Simulation summary

Ca6 S5 [C2/m] was studied in HISS, where its calculated band gap equals 1.07 eV. Within r²SCAN+D4, Au3 In1 Sb2 [I4/mmm] (+3.6% shear, axes [100] and [001]) is found to have a calculated band gap of 0.00 eV. Within r²SCAN, Ag2 Ba1 Ga2 [I4/mmm] is found to have a calculated band gap of 0.00 eV. Within HSE06, In2Si2O7 [C2/m] is found to have a calculated band gap of 4.74 eV. In1 N4 Sc2 Y1 [P4/mmm] (-1% biaxial strain parallel to (001)) was studied in r²SCAN, where its calculated band gap equals 0.75 eV. Within HSE06, BaSe<sub>3</sub> (barium triselenide) [P-42<sub>1</sub>m] (uniaxially strained by +1.2% along [100]) is found to have a calculated band gap of 1.87 eV. In experiments on unstrained BaSe3 (P-421m), the band gap is 1.6 eV (powder, optical absorption edge). Within r²SCAN, Co1 Rh1 Ta2 [P4/mmm] is found to have a calculated band gap of 0.00 eV. Within optB88-vdW, B1 Ga1 In1 P3 [Imm2] (at the lattice parameters of InGaBAs<sub>3</sub>) is found to have a calculated band gap of 0.37 eV. Within PBEsol, RbCuS [P63/mmc] is found to have a calculated band gap of 0.39 eV. Within HSE06, ordered Sn<sub>0.5</sub>Ge<sub>2.5</sub>Nb<sub>2</sub> [R3m] is found to have a calculated band gap of 0.00 eV. MgC2 [P42/mnm] was studied in LC-ωPBE, where its calculated band gap equals 8.93 eV. Within LDA (VWN), Fe1 Nb1 Pt2 [P4/mmm] (at the lattice parameters of NbZnPt<sub>2</sub>) is found to have a calculated band gap of 0.00 eV.